Computed values

Calculations on PdTe2 (P-3m1) with DFT (PBEsol) yield a bulk modulus of 70 GPa. In experiments on it, the bulk modulus is 62.9 GPa (trigonal layered CdI2-type, powder, 300 K, high-pressure XRD). With r²SCAN+rVV10, we obtain for the (0001) surface of GeAt2 (P-3m1) a surface energy of 0.13 J/m². Calculations on indium iridium oxide (In6IrO12) (R-3, rhombohedral) with HSE06 hybrid DFT yield a theoretical least direct gap of 1.91 eV. With r2SCAN meta-GGA, we obtain for the (130) surface of Ru-Cu-Zn compound RuCuZn2 (Cmcm, orthorhombic) a surface energy of 1.81 J/m². Calculations on tungsten germanide (W7Ge) (Im-3m, cubic) with r2SCAN meta-GGA yield a density of 17.97 g/cm³, an energy above competing phases of 244 meV/atom, a cohesive energy of 7.21 eV/atom and a states at Fermi level of 0.64 per eV per atom. Calculations on the Fe-Co-Au compound FeCoAu2 (I4/mmm, tetragonal) with r2SCAN meta-GGA yield a theoretical band gap of 0.00 eV. With r2SCAN meta-GGA, we obtain for scandium iron carbide (ScFeC) (P42/mmc, tetragonal) a shear modulus of 71 GPa and a Young's modulus of 179 GPa. With r²SCAN+DMFT at 600 K with a fixed double counting, paramagnetic, we obtain for cobalt palladium germanide (Co2Pd3Ge3) (P63/mcm, hexagonal) (double counting: fixed, bands: r2scan, kelvin: 600) a paramagnet's gap by DMFT of 0.0 eV, a mass enhancement by DMFT of 1.39, an electronic heat capacity coefficient γ by DMFT, per formula unit of 12.3 mJ/(mol K²), a paramagnet's largest lasting local moment along one axis by DMFT of 0.24 μB and a largest instantaneous local moment along one axis by DMFT of 1.40 μB. With r2SCAN meta-GGA, we obtain for lithium barium manganese nitride (Li2BaMn4N4) (I4/mmm, tetragonal) a largest atomic moment of 3.31 μB and a magnetisation of 0.00 T. With r²SCAN+U, we obtain for lithium aluminum molybdenum oxide (Li2AlMoO4) (R-3m, rhombohedral) a volume of 8.5 Å³ per atom. With r2SCAN meta-GGA, we obtain for L21 Co2FeAl a volume of 11.3 Å³ per atom. Calculations on Ge1 In2 O6 Sr1 (Cmc21, orthorhombic) with r2SCAN meta-GGA yield a formation energy of -2.07 eV per atom.